r2SCAN meta-GGA gives the neutral P vacancy (VP) in magnesium germanium phosphide (#115) (32-atom cell, from the pure elements) a defect formation energy of 1.84 eV. r2SCAN+D3(BJ)-ATM predicts that CsFrH2O2 (#8) has an energy relative to the composition-weighted average of FrHO and CsHO in their Cmc21 forms of 0.890 meV atom⁻¹. r2SCAN meta-GGA predicts that the (010) surface of CsRbHOCl (Cm) (6.5 Å film) has a specific surface energy of 0.32 J m-2. HISS gives Na4GaI5 (C2/m) a calculated energy gap of 4.12 eV. r2SCAN meta-GGA gives the (101) surface plane of Mg3Ba4 (#139) (12.5 Å film) a near-Fermi-level density of states (DOS, window half-width ≈ 0.2 eV) of 1.034 states/eV per atom. r2SCAN+D3(BJ)-ATM gives Rb3PoH (#166) a calculated largest energy gap near the Fermi level of 2.634 eV and a calculated E_LUMO − E_HOMO of 2.634 eV. HISS gives a (11-20) film of BaAlSnH (about 11 Å thick (on the ordered crystal's own axes), with F for the outermost H) a valence band maximum below the vacuum level of 4.17 eV. DFT (PBEsol) predicts that Cd5SeTe4 (#44) has a calculated lowest direct band-gap energy E_dir of 0.496 eV. Experimentally, Cd5SeTe4 (alloy, F-43m) has a band gap of 1.43 eV (photoluminescence). WC predicts that the (001) surface plane of Gd2S3-type yttrium(III) oxide (19.2 Å film) has a valence band maximum below the vacuum level of 4.05 eV. DFT (PBEsol) predicts that a Fe-for-Co substitution (FeCo) in Co4B6O13 (#217) (1 in 8) (remark: not the ground state) has a substitutional energy of -0.39 eV. DFT (PBEsol) gives the (010) surface plane of NdSBr (#14) (10.5 Å film) a highest spin magnetic moment among all atomic sites of 3.078 μB. r2SCAN meta-GGA predicts that the (010) surface of Pd5Au4Ag2 (P-1) (4.8 Å film) has a WF of 5.07 eV. r2SCAN meta-GGA predicts that a neutral F self-interstitial (F_i) in ZnPdF4 (#82) (24-atom cell) has a total magnetic moment per cell of 1 μB and a highest spin magnetic moment among all atomic sites of 0.322 μB. r2SCAN meta-GGA gives AuIrRhRuMg4 (#10) a calculated energy gap of 0.00 eV. DFT-LDA predicts that MnMg2I4Br2 (#12) has a net spin moment of 0.56 μ_B/atom. r2SCAN+D3(BJ) predicts that Te substituting for Se (next to 3 Zr) in ZrSn3S6Se2 (P3m1) (1 in 6) has a lattice parameter along the a axis of 3.706 Å, a c lattice constant of 24.28 Å, an avg. dopant–NN distance (3 neighbors) of 2.892 Å and a ΔV_atom/V_atom of 1.172 %. r2SCAN meta-GGA gives Mn substituting for Zr (next to 4 Hf and 8 Zr) in MgHfZr6 (P4/mmm) (1 in 24) a near-Fermi-level density of states (DOS, window half-width ≈ 0.4 eV) of 1.133 states/eV per atom, a DOS spin polarization near E_F of 0.64 % and a highest spin magnetic moment among all atomic sites of 4.144 μB. r2SCAN meta-GGA gives Gd4Ba3O9 (#146) a calculated largest energy gap near the Fermi level of 3.172 eV and a calculated E_LUMO − E_HOMO of 3.172 eV. rSCAN gives a K-for-La substitution (KLa) in LaCaSe2 (#123) (25% K) a near-Fermi-level density of states (DOS, window half-width ≈ 0.4 eV) of 0.289 states/eV per atom. DFT-LDA gives a sheet of Mo5S3Se7 (Cm) (1 layer) a calculated energy gap of 1.56 eV. r2SCAN meta-GGA gives the (11-20) surface plane of rubidium calcium chloride (#161) (15.1 Å film) a valence band maximum below the vacuum level of 7.45 eV. DFT (PBEsol) gives the neutral S vacancy (Vac_S) (3-fold site) in PdV4S8 (#119) (26-atom cell, from the pure elements) (remark: doubtful: the cell, or its vacuum, may be too small for this result) a defect formation energy of 1.63 eV. mTASK gives the (010) surface plane of ZrBa2Li2S5 (#12) (8.0 Å film) a CBM depth below vacuum of 1.82 eV. r2SCAN meta-GGA gives a Sb-for-Sn substitution (SbSn) (site 1 of 4) in SnSiGe2 (#156) (1 in 12) a lattice parameter along the a axis of 4.117 Å, a c lattice constant of 27.24 Å, an avg. dopant–NN distance (4 neighbors) of 2.637 Å and a ΔV_atom/V_atom of 0.353 %. DFT (PBEsol) gives the (100) surface plane of Mn3Sr2As2O2 (#139) (3.9 Å film) a WF of 2.92 eV. HSE06 hybrid DFT gives the (100) surface plane of IrMgGe (#129) (8.2 Å film) a near-Fermi-level density of states (DOS, window half-width ≈ 0.2 eV) of 0.301 states/eV per atom. r2SCAN+SOC predicts that GaHfSc2 (#123) has a ΔE_f of -0.33 eV per atom. HSE06 hybrid DFT predicts that a neutral Si self-interstitial (Si_i) in SnZn2SiAs4 (#121) (32-atom cell) (remark: doubtful: the cell, or its vacuum, may be too small for this result) has a calculated E_LUMO − E_HOMO of 0.000 eV. vdW-DF2 predicts that a two-dimensional (2D) nanosheet of Mo3W2S4Se6 (#8) (2 layers) (remark: doubtful) has a CBM depth below vacuum of 4.27 eV. HSE06 hybrid DFT predicts that the (001) surface plane of beryllium diphosphide (#15) (7.5 Å film) has a valence band maximum below the vacuum level of 4.75 eV. DFT (PBEsol) gives the (100) surface plane of CoLaSr (#63) (5.9 Å film) (remark: doubtful: a label or description may not fit the structure that was computed) a WF of 2.67 eV. DFT-LDA predicts that the (11-20) surface plane of GaSc4C2Sb (#187) (5.0 Å film) has a WF of 3.76 eV.